Simulation summary

Formula, Symmetry, Case, Functional, Calculated band gap [eV], experimental value
orthorhombic V-Pt compound V2Pt(001) surface, No. 69, slab thickness = 5.9 Å, HSE06, 0.00, -
SnO, Pca21, "sheet, 2 layers", HISS, 3.18, "SnO (P4/nmm): optical gap 4.2 eV (nanostructure, 1 layer, electron energy-loss onset)"